Task: estimate the r²SCAN+rVV10 result for HgTlSb (P63/mmc).
Answer: calculated E_gap 0.00 eV

Q: What does PBE0 give for Zr₃Ac₂O₉ (Pmma)?
A: The formation energy per atom is -3.61 eV atom⁻¹.

Task: estimate the HSE06 with spin-orbit coupling result for GaAuPo₂ (I4̄2d).
Answer: Eg (HSE06+SOC) 0.00 eV, signed inversion gap at the HSE06 level (positive if normal, negative if inverted) -0.11 eV and topologically nontrivial band gap calculated with HSE06 0.00 eV

Task: estimate the DD-RSH-CAM with spin-orbit coupling result for CdAgLaAs₂ (P3m1).
Answer: calculated E_gap 0.78 eV

Q: What does r2SCAN meta-GGA give for niobium dioxide (NbO₂) (P6₃/mmc) (remark: the magnetic order is undecided)?
A: The net magnetization is 0.00 μB/atom.

Q: What does r²SCAN+rVV10 give for Nb₅Sb₂Te₂ (C2/m)?
A: The net magnetization is 0.00 μB/atom.

Q: What does r2SCAN meta-GGA give for AgCrGeS4 (P2/m)?
A: The volume per atom is 20.9 Å³/atom.

Q: What does r2SCAN meta-GGA give for BaGa6 (Cmmm)?
A: The volume per atom is 21.4 Å³/atom.

Q: What does a calculation of effective masses (r²SCAN on HSE06's structure, without spin-orbit coupling) give for PtGeS (P2₁3)?
A: The minimum eigenvalue of the hole effective-mass tensor is 0.36 m₀, the largest principal effective mass of holes is 0.36 m₀, the energy separation to the next band at the valence band maximum is 0.55 eV, the smallest splitting between the lowest and next conduction bands near the conduction band minimum is 0.04 eV, the closest approach in energy of the top valence band to the next lower band around the VBM is 0.18 eV and the maximum electron or hole effective mass over all directions (r2SCAN) is 1.85 m₀.

Q: What does PBE with independent particles and HSE06's gap give for potassium thiogallate (KGaS₂) (I4̄2d) (gap: HSE06, wavelength: 1064, thickness: 500)?
A: The ε∞ (IPA) is 4.50.

Task: estimate the r2SCAN meta-GGA result for AuYSi (P6̄m2).
Answer: volume per atom 20.8 Å³/atom
Experimentally, AuYSi (P63mc) has a volume of 20.03 Å³/atom (diffraction).

Q: What does r2SCAN meta-GGA give for PdY₅Te₄ (R3̄m)?
A: The total solar absorptance of a smooth, flat surface is 49 %, the plasmonic figure of merit −ε′/ε″ at 633 nm is 0.12, the reflectivity at 633 nm is 31 %, the light transmittance τv of a layer of thickness 10 nm under daylight illumination is 70 %, the absolute reflectance anisotropy between polarizations at 633 nm is 9 points and the middle principal plasma frequency normalised by the highest is 1.

Task: estimate the r²SCAN+rVV10 result for Bi₂PbNa (P4/mmm).
Answer: calculated E_gap 0.00 eV

Q: What does vdW-DF3-opt2 give for Hg₂HPO₄ (C2)?
A: The mass per unit volume is 6.68 g/cc.
In experiments on Hg2HPO4 (C2/c), the density is 7.296 g/cm³ (X-ray density).

Q: What does r2SCAN meta-GGA give for Cd₂Cs (Cmcm)?
A: The formation energy per atom is -0.06 eV atom⁻¹.

Task: estimate the r2SCAN meta-GGA result for Zr₂Na₅F₁₃ (C2/m).
Answer: static εr 6.6

Task: estimate the r2SCAN meta-GGA result for GaY (Cmcm).
Answer: mass per unit volume 5.51 g/cc, cohesion energy 4.24 eV atom⁻¹ and electronic density of states at the Fermi level N(EF) 0.533 per eV per atom

Task: estimate the r2SCAN meta-GGA result for Na₃YB₂O₆ (P2₁/c).
Answer: static εr 9.1

Task: estimate the HSE06 hybrid DFT result for BiCs₂F₅ (P4/mmm).
Answer: calculated E_gap 4.44 eV

Task: estimate the r²SCAN+rVV10 result for KNa(BH4)2 (P-4m2).
Answer: mass per unit volume 1.09 g/cc, decomposition energy ΔEd (compound minus competing phases) 34 meV/atom and cohesion energy 3.17 eV atom⁻¹

Q: What does r²SCAN+rVV10, for the best-conducting or the mean polarisation give for K3F2 (P-3m1)?
A: The energy of the first plasmon for the polarisation of highest conductivity or averaged over polarisations is 2.21 eV.

Task: estimate the DFT (PBEsol) result for platinum monoboride (PtB) (P3̄m1).
Answer: mass per unit volume 14.99 g/cc and electronic density of states at the Fermi level N(EF) 0.09 per eV per atom
When PtB (P63/mmc) is measured, the density is 17.253 g/cm³ (X-ray).

Q: What does r2SCAN meta-GGA give for RbOH (Cmc21)?
A: The clamped-ion dielectric permittivity ε(∞) is 2.47, the lowest optical phonon frequency at Γ is 61 1/cm and the top of the phonon spectrum at Γ with the LO–TO correction applied is 3578 1/cm.

Task: estimate the DFT (PBEsol) result for scandium aluminate (ScAlO₃) (R3c).
Answer: volume per atom 9.7 Å³/atom
Experimentally, ScAlO3 (Pnma) has a volume of 9.30 Å³/atom (293 K, diffraction).

Q: What does r²SCAN+rVV10 give for Mg₃AsN (Cmcm)?
A: The volume per atom is 15.4 Å³/atom.

Q: What does r²SCAN+rVV10 give for K2SnBi2 (Ibam)?
A: The volume per atom is 41.4 Å³/atom.

Q: What does r2SCAN meta-GGA give for Au₄Sc (I4/m)?
A: The volume per atom is 17.7 Å³/atom.

Q: What does r2SCAN meta-GGA give for Zn₃Pd₂Ca (P6/mmm)?
A: The mass per unit volume is 7.19 g/cc, the decomposition energy ΔEd (compound minus competing phases) is -38 meV/atom, the cohesion energy is 3.05 eV atom⁻¹ and the electronic density of states at the Fermi level N(EF) is 0.39 per eV per atom.

Task: estimate the r2SCAN meta-GGA result for Sc3IrC4 (C2/m).
Answer: calculated E_gap 0.00 eV

Task: estimate the r2SCAN meta-GGA result for IrMg₂BaH₈ (Pmmm).
Answer: mass per unit volume 4.60 g/cc, decomposition energy ΔEd (compound minus competing phases) 52 meV/atom, cohesion energy 3.05 eV atom⁻¹ and electronic density of states at the Fermi level N(EF) 0.15 per eV per atom

Task: estimate the HSE06 hybrid DFT result for B1 rubidium fluoride.
Answer: calculated E_gap 7.64 eV
As measured, it has a band gap of 10.3 eV.

Task: estimate the r²SCAN+rVV10 result for tialite (aluminum titanate).
Answer: highest Γ-point phonon frequency without LO–TO splitting 901 1/cm, differential Raman cross-section per unit volume of the most intense peak between 120 and 400 cm⁻¹ 70.3 10⁻⁹ per cm and steradian, combined scattering efficiency of all Raman peaks from 120 to 400 cm⁻¹ (longitudinal optical phonons omitted) 306.3 10⁻⁹ per cm and steradian and Raman area ratio A_peak/A_total (strongest peak within 120–400 cm⁻¹ over full spectrum) 9 %